{"compound": "trigonal TlSbTeO6", "space_group": "P312", "system": "neutral native Tl interstitial, 27 atoms/cell", "method": "HSE06", "calculated largest gap near EF [eV]": 2.195, "calculated gap between the highest occupied and lowest unoccupied levels [eV]": 0.000}
{"compound": "zinc-blende GaAs", "space_group": "F-43m", "system": "Sb substituting for Ga, 3.7% Sb", "method": "HSE06", "remark": "doubtful", "calculated largest gap near EF [eV]": 0.526, "experimental value": "undoped GaAs (F-43m): band gap = 1.42 eV (300 K, bulk)"}
{"compound": "monoclinic HZn2BO4", "space_group": "P21", "method": "DD-r2SCANH", "calculated largest gap near EF [eV]": 7.110, "calculated gap between the highest occupied and lowest unoccupied levels [eV]": 7.110, "experimental value": "band gap = 5.33 eV (powder, 295 K, diffuse reflectance)"}
{"compound": "ilmenite CdSnO3", "space_group": "R-3", "system": "Rh-on-Cd substitution, substitution level 1/8", "method": "HSE06", "remark": "doubtful", "calculated largest gap near EF [eV]": 1.807, "experimental value": "undoped CdSnO3 (ilmenite, R-3): band gap = 3.07 eV"}
{"compound": "cubic LaCu4In", "space_group": "F-43m", "system": "Ba-on-La substitution, substitution level 1/4", "method": "HSE06", "calculated largest gap near EF [eV]": 0.288, "calculated gap between the highest occupied and lowest unoccupied levels [eV]": 0.000}
{"compound": "mullite-type Bi2Al4O9", "method": "r2SCAN0", "calculated largest gap near EF [eV]": 5.108, "calculated gap between the highest occupied and lowest unoccupied levels [eV]": 5.108}
{"compound": "tetragonal Cs2SeF4Cl2", "space_group": "I4/m", "system": "Br-on-Cl substitution, substitution level 1/8", "method": "r2SCAN", "calculated largest gap near EF [eV]": 2.982, "calculated gap between the highest occupied and lowest unoccupied levels [eV]": 2.982}
{"compound": "rhombohedral MgZn4O5", "space_group": "R3m", "system": "N-on-O substitution (site 2 of 5), substitution level 1/20", "method": "r2SCAN", "calculated largest gap near EF [eV]": 1.261, "calculated gap between the highest occupied and lowest unoccupied levels [eV]": 0.000, "experimental value": "Mg0.2Zn0.8O (wurtzite, P63mc): band gap = 3.58 eV (film, 300 K, UV-Vis transmittance and reflectance)"}
{"compound": "Ge4Si", "space_group": "Cm", "method": "r2SCAN", "calculated largest gap near EF [eV]": 0.660, "calculated gap between the highest occupied and lowest unoccupied levels [eV]": 0.660, "experimental value": "Ge0.8Si0.2 (diamond, random alloy, Fd-3m): band gap = 0.85 eV (300 K)"}
{"compound": "rhombohedral Zn2In3AlO8", "space_group": "R-3m", "method": "DD-r2SCANH", "calculated largest gap near EF [eV]": 4.475, "calculated gap between the highest occupied and lowest unoccupied levels [eV]": 4.475}
{"compound": "Pb3SnTe4", "space_group": "Cmmm", "system": "neutral Te vacancy (next to 5 Pb and 1 Sn), 32-atom cell", "method": "CAM-B3LYP", "calculated largest gap near EF [eV]": 2.422, "calculated gap between the highest occupied and lowest unoccupied levels [eV]": 2.422}
{"compound": "tetragonal ScSi2TaO8", "space_group": "I-4", "system": "neutral missing Si atom (site 1 of 2), 48 atoms/cell", "method": "DSH", "calculated largest gap near EF [eV]": 4.650, "calculated gap between the highest occupied and lowest unoccupied levels [eV]": 4.650, "total spin moment per cell [μ_B]": 4, "largest local spin magnetic moment μ_spin [μ_B]": 0.863}